Calculated properties

PBEsol run on MnRh4 in I4/m (remark: not the ground state) finished: bulk modulus B = 245 GPa
LDA run on ordered GeSe0.75Te0.25 in Cmmm finished: bulk modulus B = 66 GPa; vs observed: GeSe0.75Te0.25 (alloy, P63mc): bulk modulus = 20 GPa (synchrotron powder XRD in a diamond anvil cell)
PBEsol run on GaPOSeS2 in P1 finished: bulk modulus B = 24 GPa
PBEsol run on Ta2O5 in C2/m finished: bulk modulus B = 67 GPa